Simulation summary

crystal  space group  functional  result  experimental value
BaMn₄As₂Te₂  I4/mmm, tetragonal  r2SCAN+rVV10  volume 25 Å³/atom  -
Fe2WO6  P-31m  DFT-r2SCAN  volume 10 Å³/atom  Fe2WO6 (Pbcn): volume 10.59 Å³/atom (diffraction)
MoS₃ (molybdenum trisulfide)  P1̄, triclinic  r2SCAN+rVV10  mass density 3.85 g/cc; energy above the convex hull of competing phases 9 meV atom⁻¹; cohesive energy per atom 4.54 eV per atom  -
YCu₅S₄  P3̄1m, trigonal  r2SCAN+rVV10  formation energy from the elements -0.8 eV per atom  -
ZrV₂S₅  C2/m, monoclinic  r2SCAN+rVV10  mass density 4.10 g/cc; energy above the convex hull of competing phases 93 meV atom⁻¹; cohesive energy per atom 5.27 eV per atom; density of states at the Fermi level 0.28 per eV per atom  -
MnFeB  C2/m, monoclinic  DFT-r2SCAN  mass density 7.14 g/cc; energy above the convex hull of competing phases 88 meV atom⁻¹; cohesive energy per atom 4.92 eV per atom; density of states at the Fermi level 0.39 per eV per atom  -
MgGa₂TiO₆  Pna2₁, orthorhombic  DFT-r2SCAN  mass density 4.88 g/cc; energy above the convex hull of competing phases 10 meV atom⁻¹; cohesive energy per atom 5.57 eV per atom  -
Fe₃Sc₅O₁₂  P6̄m2, hexagonal  DFT-r2SCAN  spin rotation per unit length along the spiral propagation direction 720 ° per nm; spin-spiral period 5 angstrom; departure from collinearity between the closest mutually rotated neighbouring moments in the spiral 60 °  -
BP₃O₆N₂  C2, monoclinic  derived from diffusion Monte Carlo on cohesion (with LDA's fixed nodes) and from the RPA on formation and cohesion (on r2SCAN's orbitals)  RPA underbinding in the cohesive energy 0.30 eV per atom  -
Zr₂SnO₅  P2₁/c, monoclinic  r2SCAN+rVV10  magnetic moment 0.0 μB/atom  -
La₂NiMnO₆ (lanthanum nickel manganite)  P6̄2c, hexagonal  r2SCAN+U  volume 12 Å³/atom  -
CuMg₂AlTe₄  I4̄, tetragonal  DFT-r2SCAN  formation energy from the elements -0.7 eV per atom  -